| formula | space group | system | theory | V/N [A^3/atom] | expt. |
|---|---|---|---|---|---|
| SiBr4 | No. 217 | at 0.5 GPa | rev-vdW-DF2 | 36 | SiBr4 (P21/c) at ambient pressure: volume = 33.91 Å³/atom (147 K, diffraction) |
| Gd2CoAl4Si2 | No. 139 | - | PET-OMat-S (machine-learned potential) | 18 | - |
| Pb3CdSe2Te2 | No. 166 | - | GFN1-xTB (tight binding) | 28 | - |
| Sc3GeN | No. 221 | at 12 GPa | MS-B86bl | 15 | - |
| Cu2ZnCdGa2S6 | No. 1 | (001) plane strained biaxially by -1.2% | r2SCAN+D3(BJ) | 19 | - |
| Hf2B3C | No. 44 | ε_[010] = -3%, uniaxial | PET-OMat-S (machine-learned potential) | 9 | - |
| In2Se | Fmm2 | - | LDA | 26 | - |
| Cs2MgGeS4 | I-42m | - | B1WC | 28 | - |
| RbCuScF6 | No. 149 | - | GGA-PBEsol | 17 | - |
| NaBSe2 | No. 122 | - | HSE | 20 | - |
| NaHTe | No. 129 | - | HSE06+D3 | 27 | - |
| YAuO2 | P63/mmc | - | GGA-PBEsol | 16 | - |